DFT results

formula & symmetry & case & lab value & theory & remark & volume per atom [Å³/atom] \\
\hline
ordered Hf$_{0.75}$Ti$_{0.25}$N & I4/mmm, #139 & +1.2% biaxial strain in the (001) plane & - & DFT (PBE) & - & 11.5 \\
Ca2SnGeF8 & P4mm & at 4 GPa & - & r²SCAN+rVV10 & - & 12.7 \\
CaZrPd$_2$Pb & Cmmm, #65 & at 1 GPa & - & DFT (PBEsol) & - & 20.4 \\
MgCd$_2$S$_3$ & I$\bar{4}$m2, #119 & - & - & DFT (PBE) & - & 25.0 \\
YGa$_2$AlN$_4$ & I$\bar{4}$m2, #119 & - & - & DFT (PBEsol) & - & 10.7 \\
Co$_3$Ni$_5$B$_4$ & Amm2, #38 & -2% biaxial strain in the (001) plane & - & DFT (PBE) & - & 8.5 \\
ordered GaP$_{0.4}$As$_{0.4}$Sb$_{0.2}$ & I$\bar{4}$m2, #119 & - & - & GFN1-xTB (tight binding) & - & 24.3 \\
InGaScAlO$_6$ & R3, #146 & -0.5% uniaxial strain along [0001] & - & CHGNet 0.3.0 (machine-learned potential) & - & 10.9 \\
HfTi3AlN3 & P-6m2 & -1% uniaxial strain along [11-20] & - & PET-OMat-S (machine-learned potential) & - & 12.0 \\
ordered Cd$_{0.25}$Zn$_{0.75}$S & P3m1, #156 & +0.75% biaxial strain in the (10-10) plane & - & DFT (PBE) & - & 21.7 \\
RuCo$_3$Si$_8$ & R$\bar{3}$m, #166 & at 7.5 GPa & - & DFT (PBE) & - & 12.9 \\
NaVO$_2$ & C2/m, #12 & - & - & DFT (PBEsol) & - & 10.0 \\
MgTi2O4 & Fd-3m & -2.4% biaxial strain in the (001) plane & - & DFT (r2SCAN) & - & 10.6 \\
In$_2$BAlN$_4$ & I$\bar{4}$, #82 & -2% biaxial strain in the (001) plane & - & PET-MAD-S 1.6 (machine-learned potential) & - & 10.9 \\
Sr$_2$FeTaO$_6$ & P4/mmm, #123 & -0.8% uniaxial strain along [100] & unstrained Sr2FeTaO6 (P21/c): volume 12.57 Å³/atom (diffraction) & DFT (PBEsol) & doubtful & 12.3 \\
PtNi2IrGe2Si2 & Pm & - & - & DFT (PBEsol) & - & 13.8 \\
vacancy-ordered double perovskite cesium hexachlorotungstate(IV) & Fm$\bar{3}$m, #225 & - & volume 29.87 Å³/atom (293 K, diffraction) & PW91 & - & 32.5 \\
ordered Mg$_{0.5}$Zn$_{0.5}$Se & R3m, #160 & - & - & PET-MAD-S 1.6 (machine-learned potential) & - & 24.5 \\
inverse perovskite La$_3$InN & - & - & volume 26.96 Å³/atom (diffraction) & PET-OMat-S (machine-learned potential) & - & 27.2 \\
B2 CoFe & Pm-3m & - & volume 11.66 Å³/atom (diffraction) & BLYP & - & 12.1 \\
SnPbSi14 & P-42m & - & - & PET-OMat-S (machine-learned potential) & - & 22.3 \\
ZrSiO4 & P-4m2 & - & ZrSiO4 (I41/amd): volume 10.99 Å³/atom (diffraction) & MACE-MPA-0 (machine-learned potential) & - & 10.6 \\
CdSnO3 & C2/m & -1.2% uniaxial strain along [010] & - & MACE-MPA-0 (machine-learned potential) & - & 14.0 \\
InGa3O6 & R3 & - & - & PET-OMat-S (machine-learned potential) & - & 10.8 \\